Simulation summary

r2SCAN+rVV10 predicts that orthorhombic BaAgCuTe2 (Pnma, no. 62) has an enthalpy of formation of -0.89 eV per atom.
r2SCAN+U predicts that triclinic NiInF6 (P-1, no. 2) has an enthalpy of formation of -2.31 eV per atom.
r²SCAN predicts that hexagonal NbCoB (P-62m, no. 189) (non-spin-polarized) has an enthalpy of formation of -0.50 eV per atom.
r²SCAN predicts that tetragonal Cr5ReSi2 (P-4m2, no. 115) has an enthalpy of formation of -0.17 eV per atom.
PBE predicts that Cs3Cl4 (P4/mmm) has an enthalpy of formation of -1.73 eV per atom.
r²SCAN gives Nb5Ge3 (I4/mcm) an enthalpy of formation of -0.54 eV per atom.
In the lab, LiMn2O4 (Fd-3m) shows a formation enthalpy of -1381 kJ/mol, or -2.044 eV/atom (298 K). r2SCAN+U gives monoclinic LiMn2O4 (C2/m, no. 12) an enthalpy of formation of -1.94 eV per atom.
r²SCAN predicts that Cs3AgCoO4 (P1) has an enthalpy of formation of -1.18 eV per atom.